* orthorhombic dipotassium tritelluride (K₂Te₃) (#62): LC-ωPBE calculated widest band gap in the vicinity of the Fermi level 6.073 eV, calculated E_gap (HOMO-LUMO) 6.073 eV
* rhombohedral YScN₂ (#166): DD-r2SCANH calculated widest band gap in the vicinity of the Fermi level 0.985 eV, calculated E_gap (HOMO-LUMO) 0.985 eV
* trigonal ordered Sn₀.₃₁₂₅Ge₀.₄₃₇₅Si₀.₂₅ (#156): PBE0 calculated widest band gap in the vicinity of the Fermi level 0.619 eV, calculated E_gap (HOMO-LUMO) 0.619 eV
* rhombohedral Na₂PbMnBr₆ (#146): LDA calculated widest band gap in the vicinity of the Fermi level 2.045 eV, calculated E_gap (HOMO-LUMO) 2.045 eV
* monoclinic Sr₂HgO₂Br₂ (#12), V_Hg[0], 28-atom simulation cell: DD-RSH-CAM calculated widest band gap in the vicinity of the Fermi level 4.854 eV, calculated E_gap (HOMO-LUMO) 4.854 eV, M_tot per cell 2 μ_B, maximum local spin moment 0.933 μ_B
* monoclinic MgZn₂S₂Se (#8): GW (G0W0@r2SCAN) calculated widest band gap in the vicinity of the Fermi level 3.498 eV, calculated E_gap (HOMO-LUMO) 3.498 eV
* monoclinic Ga₂Al₅As₇ (#8), V_Al[0] (site 2 of 5), 42-atom simulation cell: HSE calculated widest band gap in the vicinity of the Fermi level 1.612 eV, calculated E_gap (HOMO-LUMO) 0.000 eV
* monoclinic ordered Mg₀.₅Zn₀.₅S₀.₅Se₀.₅ (#8), Li_Zn (site 1 of 3), substituted fraction x = 1/9: HSE calculated widest band gap in the vicinity of the Fermi level 3.070 eV, calculated E_gap (HOMO-LUMO) 0.000 eV
* Pb6SnTe7 (R-3), Bi substituting for Te (next to 5 Pb and 1 Sn), 1 in 14: GGA-PBEsol calculated widest band gap in the vicinity of the Fermi level 0.321 eV, calculated E_gap (HOMO-LUMO) 0.000 eV
* calcium titanate-type magnesium aluminum oxide: PBE0 calculated widest band gap in the vicinity of the Fermi level 7.937 eV, calculated E_gap (HOMO-LUMO) 7.937 eV
* triclinic potassium manganese trichloride (KMnCl₃) (#2), V_Cl[0] (site 3 of 3), 30-atom simulation cell: HSE calculated widest band gap in the vicinity of the Fermi level 3.438 eV, calculated E_gap (HOMO-LUMO) 1.185 eV, M_tot per cell 1 μ_B, maximum local spin moment 4.465 μ_B
* orthorhombic ordered In₀.₃₇₅Ga₀.₆₂₅P₀.₈₇₅As₀.₁₂₅ (#25): B3PW91 calculated widest band gap in the vicinity of the Fermi level 1.945 eV, calculated E_gap (HOMO-LUMO) 1.945 eV
* Cd5S3Se2 (Cm), Te substituting for S (site 1 of 2), 1 in 9: DD-RSH-CAM calculated widest band gap in the vicinity of the Fermi level 1.953 eV, calculated E_gap (HOMO-LUMO) 1.953 eV
* triclinic NaPSe₃ (#2), V_Se[0] (site 1 of 3), 30-atom simulation cell: SG4 calculated widest band gap in the vicinity of the Fermi level 1.202 eV, calculated E_gap (HOMO-LUMO) 1.202 eV
* monoclinic ordered Mg₀.₅Cd₀.₂₅Zn₀.₂₅Te (#8): DD-RSH-CAM calculated widest band gap in the vicinity of the Fermi level 2.660 eV, calculated E_gap (HOMO-LUMO) 2.660 eV
* orthorhombic Al₃As₂Sb (#31), Sn_Al (next to 4 As), substituted fraction x = 1/12: r2SCAN+D3(BJ) calculated widest band gap in the vicinity of the Fermi level 0.583 eV, calculated E_gap (HOMO-LUMO) 0.000 eV
* monoclinic Cd₅HgSe₅Te (#8), Sb_Cd (site 5 of 5), substituted fraction x = 1/15: r²SCAN calculated widest band gap in the vicinity of the Fermi level 0.832 eV, calculated E_gap (HOMO-LUMO) 0.000 eV
* rhombohedral lithium thioantimonate(III) (Li₃SbS₃) (#148), Si_Sb, substituted fraction x = 1/4: LDA (remark: doubtful) calculated widest band gap in the vicinity of the Fermi level 0.973 eV
* rhombohedral beta-CuCNS, Ge_Cu, substituted fraction x = 1/16: r²SCAN calculated widest band gap in the vicinity of the Fermi level 0.910 eV, calculated E_gap (HOMO-LUMO) 0.000 eV; vs experiment: CuCNS (β, R3m): optical gap = 3.6 eV (p-type, absorption edge at 345 nm, diffuse reflectance)
* orthorhombic BaYAgS₂Se (#63): DD-RSH-CAM calculated widest band gap in the vicinity of the Fermi level 2.861 eV, calculated E_gap (HOMO-LUMO) 2.861 eV
* orthorhombic CsLi₂H₆N₃ (#63): PBEsol+SOC calculated widest band gap in the vicinity of the Fermi level 2.071 eV, calculated E_gap (HOMO-LUMO) 2.071 eV
* rhombohedral Sc₂C₃N₆ (#167), Pb_Sc, substituted fraction x = 1/8: GGA-PBEsol calculated widest band gap in the vicinity of the Fermi level 2.175 eV, calculated E_gap (HOMO-LUMO) 0.035 eV
* NiRe2O8 (P-3m1), Mo substituting for Re, 1 in 6: r2SCAN+rVV10 calculated widest band gap in the vicinity of the Fermi level 2.390 eV, calculated E_gap (HOMO-LUMO) 0.187 eV
* MgPb2S2Se (P3m1), neutral S vacancy (next to 6 Pb), 24-atom cell: r2SCAN+rVV10 calculated widest band gap in the vicinity of the Fermi level 0.809 eV, calculated E_gap (HOMO-LUMO) 0.809 eV
* cubic Fr₂KAlCl₆ (#225), Na_K, substituted fraction x = 1/4: r²SCAN calculated widest band gap in the vicinity of the Fermi level 5.222 eV, calculated E_gap (HOMO-LUMO) 5.222 eV
* triclinic SbAuF₆ (#2): DSH calculated widest band gap in the vicinity of the Fermi level 5.762 eV, calculated E_gap (HOMO-LUMO) 5.762 eV
* tetragonal AZTS (Ag₂ZnSnS₄) (#121), I_S, substituted fraction x = 1/16: HSE calculated widest band gap in the vicinity of the Fermi level 0.774 eV, calculated E_gap (HOMO-LUMO) 0.000 eV
* monoclinic Cu₂SiS₃: r2SCAN50 calculated widest band gap in the vicinity of the Fermi level 5.557 eV, calculated E_gap (HOMO-LUMO) 5.557 eV; vs experiment: band gap = 2.56 eV (powder)
* monoclinic Rb₂PdHg₂Cl₈ (#12): RS-DDH calculated widest band gap in the vicinity of the Fermi level 5.061 eV, calculated E_gap (HOMO-LUMO) 5.061 eV
* trigonal AlBN₂ (#156): r²SCAN calculated widest band gap in the vicinity of the Fermi level 4.880 eV, calculated E_gap (HOMO-LUMO) 4.880 eV
* rhombohedral LiScTi₂O₆ (#146): DSH calculated widest band gap in the vicinity of the Fermi level 6.080 eV, calculated E_gap (HOMO-LUMO) 6.080 eV
* IrPTe (P21/c), Sb substituting for P, 1 in 8: TASK calculated widest band gap in the vicinity of the Fermi level 0.810 eV, calculated E_gap (HOMO-LUMO) 0.810 eV